Computed values

CsCl-type MnPd, biaxially strained by -2% in the (111) plane | DFT (PBEsol) (remark: not the ground state) | lattice parameter a 3.043 Å | mass per unit volume 9.512 g/cm^3 | average nearest-neighbour interatomic distance 2.615 Å | minimum first-shell distance around Mn 2.615 Å | maximum first-shell bond length around manganese 2.696 Å | strain component in the direction normal to (111) 1.450 % [experimental value: unstrained MnPd (Pm-3m): a = 3.15 Å (diffraction)]
tetragonal intermetallic Au₃InSn₂ (No. 99) | DFT-LDA (remark: doubtful: it includes the strain energy of another functional's geometry) | ΔHf -0.09 eV per atom
rhombohedral CO₂ (carbon dioxide) (No. 167), at 3 gigapascals | HSE06+D3 | cell volume per atom 12.3 Å^3/atom [experimental value: CO2 (Pa-3) at ambient pressure: volume = 14.82 Å³/atom (150 K, diffraction)]
orthorhombic AgHS (No. 39) | r2SCAN+D3(BJ) | hole eff. mass (directional harmonic avg.) 0.531 m_0
tetragonal niobium sulfide Nb₅S₂ (No. 139) | rev-vdW-DF2 | ΔHf -0.65 eV per atom
C6H12AgN2O8 (P-1), at 2 GPa | rVV10 | calculated band gap 0.00 eV
tetragonal intermetallic Co₄Au (No. 87), treated as non-magnetic | HSE06 hybrid DFT | electronic density of states near the Fermi level (within about 0.4 eV) 0.916 states/eV per atom
rhombohedral Cd₂Zn₅S₄Se₃ (No. 160) | r2SCAN meta-GGA | CBM effective mass 0.15 m_0
tetragonal Ba₂MgSe₂F₂ (No. 115) | MS0 | calculated band gap 3.35 eV
orthorhombic gadolinium yttrium copper oxide GdY₃Cu₂O₈ (No. 38), +1% strain applied along the [010] axis | DFT (PBEsol) | electronic density of states near the Fermi level (within about 0.4 eV) 0.127 states/eV per atom | electron spin polarization in an energy window around EF 7.46 % | largest local magnetic moment (spin contribution) 6.840 μ_B | E(ε) − E(0) 1.301 meV per atom | axial stress under uniaxial loading (tensile positive) 3.419 GPa
rhombohedral Bi₂Se₂Te (No. 160), biaxially strained by +1% in the (0001) plane | GW (G0W0@PBE) | calculated lowest direct bandgap 0.614 eV [experimental value: unstrained Bi2Se2Te (alloy, R-3m): band gap = 0.25 eV (ARPES at 10-80 K)]
tetragonal indium(II) telluride, biaxially strained by -0.8% in the (100) plane | r2SCAN meta-GGA | E(ε) − E(0) 0.657 meV per atom | mean in-plane stress σ∥ (positive = tensile) -0.404 GPa
orthorhombic intermetallic Cr₃Au₅ (No. 65) | PET-OMat-S (machine-learned potential) (remark: not the ground state) | lowest optical phonon frequency at Γ (imaginary shown as negative) 51.74 1/cm
cubic hafnium iron germanide HfFe₂Ge (No. 225) | vdW-DF (remark: doubtful: differences from other cells or methods may come from unequal k-meshes, smearings or other settings) | bulk modulus B 218 GPa
cubic intermetallic TiCo₄Pt (No. 216) | mBEEF (remark: doubtful) | electronic density of states near the Fermi level (within about 0.2 eV) 1.049 states/eV per atom | electron spin polarization in an energy window around EF -62.28 % | largest local magnetic moment (spin contribution) 1.765 μ_B
orthorhombic IrCr₂SbO₈ (No. 65), +1.5% strain applied along the [001] axis | MGGAC (remark: doubtful) | electronic density of states near the Fermi level (within about 0.4 eV) 0.182 states/eV per atom | electron spin polarization in an energy window around EF 90.82 % | largest local magnetic moment (spin contribution) 2.699 μ_B
CaAgCl6 (R-3m) | SevenNet-0 (machine-learned potential) | lowest optical phonon frequency at Γ (imaginary shown as negative) -57.54 1/cm
rhombohedral indium gallium aluminum arsenide InGa₃Al₃As₇ (No. 160), biaxially strained by -1.5% in the (0001) plane | r2SCAN meta-GGA | calculated band gap 0.92 eV
cubic intermetallic YCoZn₄ (No. 216) | r2SCAN meta-GGA (remark: doubtful: the gap is so narrow that the bands may be inverted) | hole eff. mass (directional harmonic avg.) 0.200 m_0
rhombohedral GeCl₃ (No. 148) | rev-vdW-DF2 | onset energy of strong light absorption (abs. coeff. 10/μm) 3.307 eV | optical reflectivity at a wavelength of 589 nm 11.12 % | real refractive index (589 nm) 2.001 | Im(ñ) at 589 nm 0.000 | real refractive index (193 nm) 2.409 | Im(ñ) at 193 nm 1.276
monoclinic Ga₂Te₂S₃ (No. 12) | optB86b-vdW | CBM effective mass 0.45 m_0
orthorhombic intermetallic FePtNi₃ (No. 44) | DFT (PBEsol) | mass per unit volume 12.20 g/cm^3 | average nearest-neighbour interatomic distance 2.452 Å | lattice parameter a 2.584 Å | b-axis length 3.512 Å | unit cell dimension c 12.80 Å | average distance from the Pt site to its 12 nearest neighbors 2.584 Å
rhombohedral cadmium indium bismuth telluride CdInBiTe (No. 160), in the CdInSbTe lattice | DFT-LDA | elastic stiffness constant C44 13.63 GPa | Poisson's ratio νH in the Hill approximation 0.374 | vL (polycrystal) 3.297 km/s | transverse acoustic velocity vT in polycrystalline form 1.480 km/s | Debye temperature derived from elastic moduli 154.5 K
Na3NO3Se (R3c), on the lattice of Ag3NO3Se | HLE17 | calculated band gap 3.26 eV
orthorhombic tin carbide Sn₂C₃ (No. 74) | rVV10 | ΔHf 0.98 eV per atom
rhombohedral Sr₂SI₂ (No. 166) | BEEF-vdW (remark: without LO-TO splitting) | highest-frequency Γ mode without LO–TO splitting 209 1/cm
trigonal PdAs₂O₆ (palladium(II) metaarsenate) (No. 162), (101̄0)-plane biaxial strain: +1%, cell clamped out of plane | AM05 | calculated band gap 0.00 eV
monoclinic ordered Hf₀.₅Zr₁.₅NiGeSi (No. 8), at 5 gigapascals | PET-OMat-S (machine-learned potential) | cell volume per atom 15.9 Å^3/atom
YInOSe2 (P4/nmm) | r2SCAN meta-GGA | bulk modulus B 78 GPa
Fe6ZnGe (P4/mmm) | r2SCAN meta-GGA | magnetization M 1.84 μB per atom
C15 YCo₂ | r2SCAN meta-GGA | electronic density of states near the Fermi level (within about 0.2 eV) 0.964 states/eV per atom | electron spin polarization in an energy window around EF -71.14 % | largest local magnetic moment (spin contribution) 1.397 μ_B
SrB6 (Pm-3m) | optB88-vdW | cell volume per atom 10.5 Å^3/atom